Computed values

GFN1-xTB (tight binding) predicts that an aluminum atom occupying a silicon lattice site (site 3 of 5) in Ge2Si5 (No. 12) (1 in 30) has a computed widest gap near the Fermi level of 0.307 eV and a computed gap between filled and empty levels of 0.000 eV.
DD-r²SCANH gives NaP2SbS6 (No. 4) a computed widest gap near the Fermi level of 3.530 eV and a computed gap between filled and empty levels of 3.530 eV.
HSE03 predicts that a neutral Pt vacancy (next to 5 S and 1 Te) in a sheet of Pt3TeS5 (27-atom cell) has a computed widest gap near the Fermi level of 0.827 eV and a computed gap between filled and empty levels of 0.827 eV.
r²SCAN predicts that a neutral nitrogen-on-gallium antisite defect (site 1 of 3) in Ga3SiCN3 (No. 6) (32-atom cell) has a computed widest gap near the Fermi level of 0.766 eV and a computed gap between filled and empty levels of 0.766 eV.
HSE06 predicts that an antimony atom occupying a tellurium lattice site (site 1 of 4) in ordered Mg0.125Cd0.875Te (No. 42) (1 in 24) has a computed widest gap near the Fermi level of 1.494 eV and a computed gap between filled and empty levels of 0.000 eV.
HSE06 gives a zinc atom occupying a gold lattice site in a sheet of ordered AuBr0.5I0.5 (12.5% Zn) a computed widest gap near the Fermi level of 1.264 eV and a computed gap between filled and empty levels of 0.000 eV.
mBJ predicts that Al5Ga5CdO16 (No. 8) has a computed widest gap near the Fermi level of 4.383 eV and a computed gap between filled and empty levels of 4.383 eV.
SCAN0 gives KNbO3 (Fd-3m) a computed widest gap near the Fermi level of 5.596 eV and a computed gap between filled and empty levels of 5.596 eV.
GGA-PBEsol gives a neutral oxygen vacancy defect (site 2 of 4) in HfGe3O8 (No. 10) (48-atom cell) a computed widest gap near the Fermi level of 0.935 eV and a computed gap between filled and empty levels of 0.935 eV.
optB86b-vdW predicts that a bismuth atom occupying a sulfur lattice site in Cd3BeS4 (No. 215) (1 in 16) has a computed widest gap near the Fermi level of 0.534 eV and a computed gap between filled and empty levels of 0.000 eV.
HSE06 predicts that a neutral O interstitial in Lu2ScAlO6 (R3) (40-atom cell) has a computed widest gap near the Fermi level of 5.696 eV and a computed gap between filled and empty levels of 5.696 eV.
HISS predicts that Mg4SnSiO8 (P3m1) has a computed widest gap near the Fermi level of 5.877 eV and a computed gap between filled and empty levels of 5.877 eV.
r²SCAN predicts that a gallium atom occupying a zinc lattice site in Zn2Cd2Se3Te (No. 5) (25% Ga) has a computed widest gap near the Fermi level of 0.864 eV and a computed gap between filled and empty levels of 0.000 eV.
HSEsol gives an ultrathin sheet of InSe2 a computed widest gap near the Fermi level of 1.296 eV and a computed gap between filled and empty levels of 1.296 eV.
HSE06 predicts that a neutral zinc vacancy defect in GaZn2LiO4 (No. 121) (32-atom cell) has a computed widest gap near the Fermi level of 1.931 eV, a computed gap between filled and empty levels of 1.353 eV, a net spin moment of the cell of 2 μB and a largest spin moment on one atom of 0.453 μB.
HISS gives a chlorine atom occupying an oxygen lattice site (site 1 of 4) in mullite-type Fe4Bi2O9 (1 in 18) (remark: not the ground state) a computed widest gap near the Fermi level of 1.895 eV, a computed gap between filled and empty levels of 1.307 eV, a net spin moment of the cell of 39 μB and a largest spin moment on one atom of 4.259 μB. As measured, undoped Fe4Bi2O9 (Pbam) has a band gap of 2.1 eV (approximate value).
HSE06 predicts that a magnesium atom occupying a sodium lattice site in NaSeAsS (No. 9) (1 in 8) (remark: doubtful) has a computed widest gap near the Fermi level of 0.477 eV.
HSE06+D3(BJ) gives Ge substituting for Ga (site 6 of 8) in Ga8TeSe5S2 (P1) (1 in 16) a computed widest gap near the Fermi level of 0.357 eV and a computed gap between filled and empty levels of 0.000 eV.
HSE12s+SOC gives Se substituting for Te (next to 4 Ba and 2 Ca) in Ba3CaTe4 (P2/c) (6.25% Se) a computed widest gap near the Fermi level of 1.965 eV and a computed gap between filled and empty levels of 1.965 eV.
HSE06 predicts that a neutral Zn vacancy in Zn4SSe3 (P-43m) (32-atom cell) has a computed widest gap near the Fermi level of 2.493 eV and a computed gap between filled and empty levels of 0.000 eV.
MGGAC gives Fe2PbP4O14 (No. 2) (remark: not the ground state) a computed widest gap near the Fermi level of 1.970 eV and a computed gap between filled and empty levels of 1.970 eV.
DD-RSH-CAM gives AlIn2P3 (No. 6) a computed widest gap near the Fermi level of 2.088 eV and a computed gap between filled and empty levels of 2.088 eV.
HISS predicts that Ga3Al3P4As2 (P3m1) has a computed widest gap near the Fermi level of 2.406 eV and a computed gap between filled and empty levels of 2.406 eV.
CAM-B3LYP gives Sn substituting for I (site 3 of 4) in KAuI4O12 (P1) (8.33% Sn) (remark: doubtful) a computed widest gap near the Fermi level of 3.859 eV.
GGA-PBEsol gives a hafnium atom occupying a tellurium lattice site in β-TeO3 (1 in 8) a computed widest gap near the Fermi level of 1.417 eV and a computed gap between filled and empty levels of 0.000 eV. Experiment gives undoped TeO3 (R-3c) an optical gap of 3.1 eV (at an unstated temperature, by diffuse reflectance).
HSE06 gives a phosphorus atom occupying a selenium lattice site (site 2 of 9) in a sheet of Sn4HfSSe9 (1 in 18) a computed widest gap near the Fermi level of 0.527 eV and a computed gap between filled and empty levels of 0.000 eV.
HSE06 gives a tellurium atom occupying an arsenic lattice site in In3AgAs2Se2 (No. 115) (1 in 8) a computed widest gap near the Fermi level of 0.303 eV and a computed gap between filled and empty levels of 0.000 eV.
HSE06 gives a nitrogen atom occupying an oxygen lattice site (3-fold site) in MgSrS2O8 (No. 148) (1 in 24) a computed widest gap near the Fermi level of 4.072 eV, a computed gap between filled and empty levels of 3.038 eV, a net spin moment of the cell of 1 μB and a largest spin moment on one atom of 0.546 μB.
r²SCAN predicts that a neutral Ga-on-Al antisite (site 2 of 3) in GaAl5As6 (P-4m2) (48-atom cell) has a computed widest gap near the Fermi level of 1.782 eV and a computed gap between filled and empty levels of 1.782 eV.
r²SCAN predicts that a sodium atom occupying a gallium lattice site in wurtzite GaN (No. 186) (1 in 18) has a computed widest gap near the Fermi level of 1.727 eV and a computed gap between filled and empty levels of 0.000 eV. Experimentally, undoped GaN (P63mc) has a band gap of 3.3 eV (298 K).
Hartree-Fock predicts that an yttrium atom occupying a calcium lattice site in CuCaF5 (No. 15) (1 in 4) (remark: not the ground state; doubtful: the run may have ended in a false, metastable or unconverged electronic or spin state) has a computed widest gap near the Fermi level of 13.72 eV and a computed gap between filled and empty levels of 13.72 eV.
mTASK predicts that a neutral selenium self-interstitial in ordered WSe1.5Te0.5 (No. 25) (24-atom cell) has a computed widest gap near the Fermi level of 0.817 eV and a computed gap between filled and empty levels of 0.817 eV.